{"compound": "metallic rhodium", "space_group": "R-3m", "method": "HSE06", "remark": "without LO-TO splitting", "maximum zone-center phonon frequency (no LO-TO splitting) [cm⁻¹]": 227}
{"compound": "ordered Hg0.25Zn0.5Cd0.25S0.25Se0.75", "space_group": "Cm", "system": "+1.5% biaxial strain parallel to (001), zero out-of-plane strain", "method": "PBEsol", "remark": "without LO-TO splitting", "maximum zone-center phonon frequency (no LO-TO splitting) [cm⁻¹]": 258}
{"compound": "In3Sb2Te6Y", "space_group": "Cm", "method": "r²SCAN", "remark": "without LO-TO splitting", "maximum zone-center phonon frequency (no LO-TO splitting) [cm⁻¹]": 164}
{"compound": "Hf2O8SnTi", "space_group": "Cmm2", "method": "PBEsol", "remark": "without LO-TO splitting", "maximum zone-center phonon frequency (no LO-TO splitting) [cm⁻¹]": 778}
{"compound": "Ti2TaAl5", "space_group": "Pmmm", "method": "MACE-MPA-0 (machine-learned potential)", "remark": "without LO-TO splitting", "maximum zone-center phonon frequency (no LO-TO splitting) [cm⁻¹]": 332}
{"compound": "antiperovskite InNTi3", "method": "r²SCAN", "remark": "without LO-TO splitting", "maximum zone-center phonon frequency (no LO-TO splitting) [cm⁻¹]": 579}
{"compound": "zinc-blende indium(III) phosphide", "system": "+5.4% shear, axes [001] and [110]", "expt.": "unstrained InP (zinc blende, F-43m): highest zone-centre phonon = 305 cm⁻¹ (single crystal, 300 K, Raman scattering)", "method": "vdW-DF-cx", "remark": "without LO-TO splitting", "maximum zone-center phonon frequency (no LO-TO splitting) [cm⁻¹]": 301}
{"compound": "MgAg2SiTe4", "space_group": "I-4", "method": "PET-OMat-S (machine-learned potential)", "remark": "without LO-TO splitting", "maximum zone-center phonon frequency (no LO-TO splitting) [cm⁻¹]": 327}
{"compound": "Y2ZnGeO6", "space_group": "R3", "method": "HISS+SOC", "remark": "without LO-TO splitting", "maximum zone-center phonon frequency (no LO-TO splitting) [cm⁻¹]": 732}
{"compound": "B2 CuPd", "space_group": "Pm-3m", "method": "LDA", "remark": "without LO-TO splitting", "maximum zone-center phonon frequency (no LO-TO splitting) [cm⁻¹]": 230}
{"compound": "AlAs3NSb3", "space_group": "Cm", "method": "r²SCAN", "remark": "doubtful: it relaxed to a cell whose proportions differ from the given one's by over 8%; without LO-TO splitting", "maximum zone-center phonon frequency (no LO-TO splitting) [cm⁻¹]": 687}
{"compound": "N3TaV2", "space_group": "P4/mmm", "system": "in the TaNb2N3 lattice", "method": "r²SCAN", "remark": "doubtful; without LO-TO splitting", "maximum zone-center phonon frequency (no LO-TO splitting) [cm⁻¹]": 499}
{"compound": "1T-tin(IV) selenide", "system": "uniaxial ε_[11-20] = +4.5%, ε⊥ = 0", "method": "r2SCAN+D3(BJ)", "remark": "without LO-TO splitting", "maximum zone-center phonon frequency (no LO-TO splitting) [cm⁻¹]": 241}
{"compound": "As4BeCdGe2", "space_group": "I-4", "system": "uniaxial ε_[001] = +2%, ε⊥ = 0", "method": "PET-OMat-S (machine-learned potential)", "remark": "without LO-TO splitting", "maximum zone-center phonon frequency (no LO-TO splitting) [cm⁻¹]": 451}
{"compound": "ClFIY", "space_group": "R3m", "method": "SevenNet-l3i5+D3(BJ) (machine-learned potential)", "remark": "without LO-TO splitting", "maximum zone-center phonon frequency (no LO-TO splitting) [cm⁻¹]": 306}
{"compound": "CN2Nb2W", "space_group": "Amm2", "system": "+4.5% shear, axes [010] and [001]", "method": "PBEsol", "remark": "without LO-TO splitting", "maximum zone-center phonon frequency (no LO-TO splitting) [cm⁻¹]": 639}